Calculated properties

With SevenNet-l3i5 (machine-learned potential), we obtain for HfZr6TiN8 (P2/m) (-1.5% uniaxial strain along [010]) a cell volume per atom of 11.8 Å³/atom. Calculations on monoclinic AlGaInAs₃ (Cm) with DFT-LDA yield a cell volume per atom of 23.9 Å³/atom. Calculations on AuAg2Sn3 (Fmm2) (-3% uniaxial strain along [100]) with MS2 yield a cell volume per atom of 20.8 Å³/atom. With PBE+D3(BJ), we obtain for hexagonal MoTiS₄ (P-6m2) a cell volume per atom of 17.7 Å³/atom. In experiments on MoN (P63mc), the volume is 10.01 Å³/atom (diffraction). With MACE-MPA-0 (machine-learned potential), we obtain for delta-MoN (P6₃mc) a cell volume per atom of 9.9 Å³/atom. When TaYO4 (P2/c) is measured, the volume is 12.22 Å³/atom (diffraction). Calculations on tetragonal TaYO₄ (P-4m2) with DFT-LDA yield a cell volume per atom of 11.0 Å³/atom. With PET-MAD-S 1.6 (machine-learned potential), we obtain for orthorhombic Ga₄PAs₂Sb (Amm2) (under uniaxial strain of +1% in the [010] direction) a cell volume per atom of 23.8 Å³/atom. With GFN1-xTB (tight binding), we obtain for trigonal GeSi₃ (P3m1) (under uniaxial strain of +0.8% in the [0001] direction) a cell volume per atom of 22.7 Å³/atom. Calculations on HfTe2 (P-3m1) with PBE+D3(BJ) yield a cell volume per atom of 28.6 Å³/atom. Calculations on rhombohedral HgCdSeTe (R3m) with LAK yield a cell volume per atom of 34.3 Å³/atom. With GGA-PBE, we obtain for monoclinic Mn₆BP (C2) a cell volume per atom of 10.3 Å³/atom. Calculations on orthorhombic Cd₂ZnMgO₄ (Cmc2₁) ((010) plane strained biaxially by -1.2%) with GGA-PBEsol yield a cell volume per atom of 13.8 Å³/atom. Calculations on trigonal Ge₅Si₃ (P3m1) (under uniaxial strain of -1.6% in the [11-20] direction) with GGA-PBEsol yield a cell volume per atom of 21.6 Å³/atom. Experimentally, unstrained GdScO3 (Pnma) has a volume of 12.47 Å³/atom (diffraction). With GGA-PBE, we obtain for GdScO3 (Pnma) (+1% biaxial strain in the (001) plane) a cell volume per atom of 13.0 Å³/atom. Calculations on tetragonal Al₂CuCo (P4/mmm) with GGA-PBEsol yield a cell volume per atom of 12.1 Å³/atom. Calculations on tetragonal Co₂GeSi (P4/mmm) (at p = 8 GPa) with PET-OMat-S (machine-learned potential) yield a cell volume per atom of 11.2 Å³/atom. Calculations on rhombohedral Zn₂Li₂PAs (R3m) with GGA-PBE yield a cell volume per atom of 16.8 Å³/atom. With r²SCAN, we obtain for orthorhombic Ag₂La (Imma) a cell volume per atom of 24.3 Å³/atom. Experiment gives unstrained MnCuO2 (C2/m) a volume of 11.38 Å³/atom (diffraction). Calculations on triclinic MnCuO₂ (P-1) ((100) plane strained biaxially by -1.2%) with PET-OMat-S (machine-learned potential) yield a cell volume per atom of 12.0 Å³/atom. Calculations on Hf2ZrTaO8 (Pmm2) (-0.5% biaxial strain in the (001) plane) with MACE-MPA-0 (machine-learned potential) yield a cell volume per atom of 11.2 Å³/atom. With PBE+D3(BJ), we obtain for trigonal MoSTe (P-3m1) a cell volume per atom of 20.6 Å³/atom. With GGA-PBEsol, we obtain for monoclinic CuMnB₈ (C2/m) (at p = 1.5 GPa) a cell volume per atom of 7.7 Å³/atom. Calculations on tetragonal TaSn₂YO₆ (P4/mmm) (at p = 12 GPa) with GGA-PBE yield a cell volume per atom of 13.8 Å³/atom. Calculations on orthorhombic WNbCsO₆ (Imma) with GGA-PBE yield a cell volume per atom of 16.0 Å³/atom.